Computed values

With HSE, we obtain for Al2GeTe [I-42d, tetragonal] a theoretical band gap of 1.63 eV.
With PBE0, we obtain for Sn5C3 [I-42m, tetragonal] a theoretical band gap of 0.40 eV.
With r²SCAN, we obtain for AuPSe2 [P1, triclinic] a theoretical band gap of 0.00 eV.
Calculations on silicon dioxide [Cc, monoclinic] with HSE06@PBE yield a theoretical band gap of 7.42 eV. Experimentally, SiO2 (phase not stated) has a band gap of 9.0 eV (indirect).
With r2SCANh, we obtain for MgHg2Cl6 [C2/m] a theoretical band gap of 3.47 eV.
With HSE, we obtain for Ga3P2As [Pmn2_1, orthorhombic] a theoretical band gap of 2.01 eV.
With DD-r2SCANH+SOC, we obtain for Zn2Mg2STe3 [Pmm2, orthorhombic] a theoretical band gap of 2.47 eV.
Calculations on Al4InP5 [R3m, rhombohedral] (pressurized to 1.5 GPa) with HSE yield a theoretical band gap of 1.73 eV.
Calculations on CdKCl2Br [P4/mmm, tetragonal] with r²SCAN yield a theoretical band gap of 2.13 eV.
With GW (G0W0 from r2SCAN), we obtain for AuBa2As [R-3m, rhombohedral] a theoretical band gap of 1.10 eV.
With vdW-DF2, we obtain for AuYS2 [P2/m, monoclinic] (remark: doubtful: it relaxed to a cell whose proportions differ from the given one's by over 8%) a theoretical band gap of 0.72 eV.
Calculations on Mn5Pb [Cmmm] with optB86b-vdW yield a theoretical band gap of 0.00 eV.
Calculations on ZnCdSeTe [R3m, rhombohedral] (+1.6% biaxial strain parallel to (10-10)) with HSE yield a theoretical band gap of 1.44 eV.
With HSE, we obtain for WOF3 [Cmcm] (+2.4% biaxial strain in the (100) plane) a theoretical band gap of 0.00 eV.
Calculations on defect chalcopyrite zinc indium selenide with HSE yield a theoretical band gap of 1.95 eV. Experimentally, it has a band gap of 1.82 eV.
With HSE12, we obtain for TaWMo [Amm2] a theoretical band gap of 0.00 eV.